Simulation summary

Crystal, Space group, Functional, Result, measured
LaMg, Fd-3m, DFT-r2SCAN, magnetic moment per atom 0.48 μ_B/atom, -
MnC6S, Amm2, r2SCAN+rVV10, largest atomic magnetic moment 4.27 Bohr magnetons; μ_0M_s 0.00 T; energy of the lowest non-ferromagnetic order relative to the ferromagnetic state -65 meV per magnetic atom, -
RbAuF4 (rubidium tetrafluoroaurate(III)), C2/m, DFT-r2SCAN, mean atomic volume 19.9 Å3/atom, RbAuF4 (I4/mcm): volume 18.86 Å³/atom (diffraction)
Cu2Sr, P6/mmm, DFT-r2SCAN, magnetic moment per atom 0.00 μ_B/atom, -
La2NiO6Zn, R-3, r2SCAN+U, ΔEf -2.55 eV per atom, -
Cs2F14FeSrZr2, Amm2, r2SCAN+U, ΔEf -3.69 eV per atom, -
FeSbOF6, Imma, r2SCAN+U, largest atomic magnetic moment 3.69 Bohr magnetons; μ_0M_s 0.00 T; energy of the lowest non-ferromagnetic order relative to the ferromagnetic state -215 meV per magnetic atom, -
Si2NH7, P21, r2SCAN+D4, density 1.10 g/cc; formation energy ΔEcp relative to the most competing phases 68 meV atom⁻¹, -